Relaxed structures from a DFT study of cubic BN (F-43m) with Cd on 3.12% of the B sites (2.7×10²¹ cm⁻³); periodic array of neutral dopants, at the undoped r2SCAN lattice

They can include metastable forms, forms that only their symmetry keeps from distorting, and reference structures, such as a clean host or a free molecule. Many lattices were held, and may come from another functional.

A doped cell (31 B, 1 Cd and 32 N atoms, net moment 1 μB), relaxed in r2SCAN on the undoped crystal's lattice:
64
Lattice="7.2194 0 0 0 7.2194 0 0 0 7.2194" pbc="T T T"
B 1.846 1.85 0.03
B 5.369 5.372 0.029
N 4.508 0.901 0.898
N 2.74 2.744 0.906
N 6.317 2.71 0.898
N 0.898 4.512 0.898
N 4.475 4.479 0.906
N 2.707 6.321 0.898
N 1.109 1.113 1.11
N 6.105 6.11 1.11
B 1.846 0.033 1.847
B 3.619 1.812 1.809
B 0.029 1.85 1.847
B 1.808 3.622 1.809
B 5.407 3.6 1.809
B 3.596 5.41 1.809
B 7.186 5.372 1.847
B 5.368 7.19 1.847
N 2.74 0.909 2.74
N 6.317 0.901 2.707
N 0.906 2.744 2.74
N 4.51 2.708 2.705
N 2.705 4.514 2.705
N 6.309 4.479 2.74
N 0.898 6.321 2.707
N 4.475 6.313 2.74
B 3.607 0.001 3.608
B 7.217 0.001 3.608
B 1.808 1.812 3.619
B 5.407 1.812 3.597
B 3.608 3.611 3.608
B 7.218 3.611 3.608
B 1.809 5.41 3.596
B 5.407 5.41 3.619
N 0.898 0.901 4.509
N 4.475 0.909 4.475
N 2.705 2.708 4.511
N 6.309 2.743 4.476
N 0.906 4.478 4.475
N 4.51 4.514 4.511
N 2.74 6.313 4.475
N 6.317 6.32 4.508
B 5.369 0.033 5.369
B 3.596 1.811 5.407
B 7.186 1.85 5.369
B 1.809 3.599 5.407
B 5.407 3.622 5.407
B 0.031 5.372 5.369
B 3.619 5.41 5.407
B 1.846 7.188 5.369
N 6.105 1.113 6.106
N 1.11 6.108 6.105
N 2.707 0.901 6.318
N 0.898 2.71 6.317
N 4.475 2.743 6.31
N 2.74 4.478 6.31
N 6.318 4.512 6.318
N 4.509 6.321 6.317
B 3.607 0.001 7.218
Cd 7.218 0.001 7.217
B 5.369 1.85 7.186
B 3.607 3.611 7.217
B 7.217 3.611 7.217
B 1.847 5.372 7.185
